## Ca3 Ir2 Pt1 Sn3 [No. 189]
r2SCAN meta-GGA results
volume: 22 Å³/atom

## Au1 Na2 Sb1 [No. 63]
r2SCAN+rVV10 results
volume: 25 Å³/atom
measured: volume = 25.62 Å³/atom (diffraction)

## calcium magnesium silicide [No. 62]
r2SCAN+rVV10 results
volume: 23 Å³/atom
measured: volume = 22.68 Å³/atom (100 K, diffraction)

## Br1 O1 Tl1 [No. 12]
r2SCAN+rVV10 results
volume: 21 Å³/atom

## Ca1 P1 Pd3 [No. 41]
r2SCAN meta-GGA results
volume: 18 Å³/atom

## HgAl2Se4 [Fd-3m]
HSE06 hybrid DFT results
volume: 23 Å³/atom
measured: HgAl2Se4 (I-4): volume = 24.99 Å³/atom (diffraction)

## Ge3 Mn1 Se4 [No. 160]
r2SCAN+rVV10 results
volume: 22 Å³/atom

## Ru1 Zn1 [No. 221]
r2SCAN meta-GGA results
volume: 13 Å³/atom